r2SCAN+D3(BJ)-ATM run on Mo2TaN3 (P-6m2), +2% uniaxial strain along [0001] finished: average volume per atom = 10.3 Å3/atom
PBEsol run on V3Ta3B8 (Cm), -3.6% biaxial strain in the (001) plane finished: average volume per atom = 8.9 Å3/atom
LDA run on FeTlCs2F6 (Fm-3m) finished: average volume per atom = 18.0 Å3/atom
PBE run on PdFe2 (P-3m1) finished: average volume per atom = 13.4 Å3/atom
r2SCAN+rVV10 run on RuGe (Pm-3m) finished: average volume per atom = 13.6 Å3/atom
r2SCAN+D3(BJ) run on SnCdO2 (P4mm), at 2 GPa finished: average volume per atom = 15.9 Å3/atom
PET-OMAD-S (machine-learned potential) run on Ag3Ta (Pm-3m) finished: average volume per atom = 17.0 Å3/atom
LDA run on L12 AuFe3 finished: average volume per atom = 12.3 Å3/atom
LDA run on wurtzite Si0.5Ge0.5, -2.4% biaxial strain in the (11-20) plane finished: average volume per atom = 20.4 Å3/atom
PET-OMat-S (machine-learned potential) run on VCrP8 (C2) finished: average volume per atom = 15.4 Å3/atom
SevenNet-l3i5 (machine-learned potential) run on Sn4CuAu2Co (P2/m), +0.75% uniaxial strain along [001] finished: average volume per atom = 20.7 Å3/atom
PBEsol run on WO2 (Pa-3) finished: average volume per atom = 10.1 Å3/atom; vs experimental value: WO2 (P21/c): volume 11.09 Å³/atom (diffraction)
rigid-ion Morse (force field) run on ZrGe2SiO8 (P3) finished: average volume per atom = 21.0 Å3/atom
PET-OMat-S (machine-learned potential) run on Ga2AlPSb2 (Imm2) finished: average volume per atom = 26.7 Å3/atom
rigid-ion Morse (force field) run on Ni4TiSiO8 (F-43m), +0.8% uniaxial strain along [001] finished: average volume per atom = 10.1 Å3/atom
PBE+D3(BJ) run on Mo2WTaS8 (Imm2), +1.2% biaxial strain in the (010) plane finished: average volume per atom = 18.0 Å3/atom
PET-OMat-S (machine-learned potential) run on Pt3Co3Fe2 (P4mm) finished: average volume per atom = 13.0 Å3/atom
PBEsol run on Sn3Gd (P4/mmm) finished: average volume per atom = 25.1 Å3/atom; vs experimental value: Sn3Gd (Pm-3m): volume 25.46 Å³/atom (diffraction)
SevenNet-0 (machine-learned potential) run on Al6C5 (C2/m) finished: average volume per atom = 11.1 Å3/atom
GFN1-xTB (tight binding) run on ordered MoS1.5Se0.5 (P2/m) (remark: doubtful: it relaxed to a cell whose proportions differ from the given one's by over 8%) finished: average volume per atom = 18.5 Å3/atom
PET-OMAD-S (machine-learned potential) run on Si3CGe2 (P3m1), -0.5% biaxial strain in the (10-10) plane finished: average volume per atom = 17.1 Å3/atom
PBE run on SnGe3S4 (Cmmm) finished: average volume per atom = 21.3 Å3/atom
MACE-MPA-0 (machine-learned potential) run on NiCoAl (P3m1) finished: average volume per atom = 11.7 Å3/atom
r2SCAN+rVV10 run on CdSiO3 (R-3), at 2 GPa finished: average volume per atom = 10.2 Å3/atom; vs experimental value: CdSiO3 (P21/c) at ambient pressure: volume 12.62 Å³/atom (293 K, diffraction)